According to HSE06@PBE, the (110) surface of calcium magnesium germanide (CaMgGe) in #216 (14.4 Å slab) has an EA of 2.8 eV.
According to PBEsol, the (111) surface of Nb3Sn (niobium-tin) in #221 (7.2 Å slab) has a work function Φ of 4.7 eV.
At the RPBE level, a free-standing 2D crystal of ordered Sb2S1.5Te1.5 shows a computed max. energy gap near E_F of 0.906 eV and a computed HOMO-LUMO energy gap ΔE_HL of 0.906 eV.
According to PBEsol, a free-standing 2D crystal of BiSbSeTe2 (remark: doubtful) has a valence band maximum below the vacuum level of 5.7 eV.
According to PBE, ordered Sc0.6Al0.4N in #12 has a computed energy band gap of 0.7 eV.
At the LDA level, the point defect As(S) in HfSnSSe3 in #156 (sublattice concentration 1/4) (remark: doubtful: the moment doesn't fit the electron count, so bands are partly filled on this k-mesh) shows a cell spin magnetic moment of 0.864 μB and a maximum local spin moment of 0.096 μB.
At the PBEsol level, the (110) surface of rutile GeO2 in P42/mnm (15.9 Å film) shows a computed energy band gap of 1.0 eV. In experiments on bulk GeO2 (rutile, P42/mnm), the band gap is 4.68 eV (10 K, optical absorption).
At the HSE06 level, In3GaAs2P2 in #38 (remark: doubtful: it includes the strain energy of another functional's geometry) shows an energy of mixing ΔE_mix (reference states: In3GaP4 and In3GaAs4, both in space group Amm2) of 6.097 meV/atom.
At the LDA level, the (001) surface of Cu2Sb-type manganese aluminum germanide in #129 (5.8 Å slab) shows a magnetization M of 0.7 μB/atom.
According to PBE, the (010) surface of ordered Ta0.5Nb0.5Sb in #44 (7.5 Å slab) has a surface formation energy of 1.6 J/m2.
According to PBE, ordered Hf0.75Ti0.25C in #166 has a lattice parameter along the a axis of 3.243 angstrom and a length of lattice vector c of 31.65 angstrom.
According to PBE, NaH in Fm-3m has a computed max. energy gap near E_F of 3.822 eV and a computed HOMO-LUMO energy gap ΔE_HL of 3.822 eV.
At the PBEsol level, tantalum tungsten nitride (Ta2WN3) in #155 shows a ΔE_f of -1.0 eV per atom.
According to PBE, the (110) surface of yttrium scandium indium nitride (YScInN3) in #107 (9.5 Å slab) has a mean distance to the closest neighbouring atom of 2.253 angstrom, a height difference between the highest and lowest nuclei in the film of 7.191 angstrom and a shortest interatomic distance of 2.159 angstrom.
According to PBEsol, the (010) surface of ordered Al0.25Ga0.75As in #8 (4.0 Å slab) has a valence band maximum below the vacuum level of 5.5 eV.
According to PBEsol, the (100) surface of PdNiGeSi in Pmn21 (6.8 Å film) has a N(E) within ~0.2 eV of E_F of 0.430 states/eV per atom.
At the PBE+D3(BJ) level, the point defect Ge(Sb) in SbVS4 in #187 (sublattice concentration 1/4) shows a ΔE_sub of -0.3 eV.
According to LDA, the (11-20) surface of In2CS in #160 (11.5 Å slab) (remark: doubtful: it includes the strain energy of another functional's geometry) has a surface formation energy of 1.0 J/m2.
At the LDA level, the (101) surface of Bi2O2Se (bismuth oxyselenide) in #139 (11.1 Å slab) shows a valence band maximum below the vacuum level of 4.9 eV. In the lab, Bi2O2Se (I4/mmm) shows an ionisation energy of 5.1 eV (n-type, valence band level).
According to PBEsol, the (11-20) surface of Cs2O in R-3m (10.7 Å film) has a computed energy band gap of 0.6 eV. When Cs2O (R-3m) is measured, the band gap is 2.0 eV (n-type).
At the HSE06@PBE level, the (010) surface of Au2O3 (gold(III) oxide) in #43 (9.6 Å slab) shows a computed direct gap E_g,dir of 1.359 eV.
At the PBE level, niobium vanadium carbide (NbVC) in #156 shows an atomic volume of 13 Å³ per atom.
According to r²SCAN, a neutral Al vacancy (site 2 of 3) in InAl3O6 in R3 (40-atom cell) has a cell spin magnetic moment of 3 μB and a maximum local spin moment of 0.377 μB.
At the PET-OMat-S (machine-learned potential) level, the point defect Pb(In) (site 3 of 3) in indium gallium phosphide (In5Ga2P7) in #8 (sublattice concentration 1/10) shows a ΔE_sub of 1.3 eV.